Simulation summary

crystal; space group; case; method; remark; result; lab value
AlGa3In3P7; R3m, rhombohedral; -; GGA-PBEsol; -; average volume per atom 22.4 Å3/atom; -
PtScLi; P2_1/m, monoclinic; -; PET-MAD-S 1.6 (machine-learned potential); -; average volume per atom 17.0 Å3/atom; -
SrCr2C2; I4/mmm; -0.5% biaxial strain in the (001) plane; HSE06 hybrid DFT; -; calculated band gap 0.00 eV; -
Mg4PdSn; I422; -; HSE06 hybrid DFT; -; calculated band gap 0.00 eV; -
Cs3PS3; R3m, rhombohedral; -; TPSS; -; hole effective mass mh* harmonically averaged over directions 2.368 mₑ; -
wurtzite magnesium selenide; -; biaxially strained by -4.5% in the (10-10) plane, cell otherwise fixed; PBEsol+D3(BJ)+SOC; -; calculated Eg^dir 2.860 eV; unstrained MgSe (zinc blende, F-43m): band gap = 4.05 eV (300 K)
BiGaTe3; Cmc21; -; r²SCAN+rVV10; -; average volume per atom 34.7 Å3/atom; -
Ni3ZrSi2; P6/mmm, hexagonal; -; HSE06 hybrid DFT; doubtful; lowest ω_opt(Γ) (< 0 if imaginary) 111.7 cm^-1; -
distrontium copper trioxide (Sr2CuO3); Immm, orthorhombic; -; PET-OMAD-S (machine-learned potential); -; K0 103 GPa; -
L12 zirconium trialuminide; -; -; GGA-PBEsol; -; average volume per atom 16.8 Å3/atom; ZrAl3 (I4/mmm): volume = 17.34 Å³/atom (diffraction)
TiZrC2; R-3m; -; MACE-MPA-0 (machine-learned potential); -; average volume per atom 11.8 Å3/atom; -
ordered Ba0.5Sr1.5MgSb2; Cm, monoclinic; -; r2SCAN meta-GGA; -; "lowest ω_opt(Γ) (< 0 if imaginary) 55.69 cm^-1; ε∞ (isotropic average) 8.357; orientationally averaged refractive index in the long-wavelength limit 2.891"; -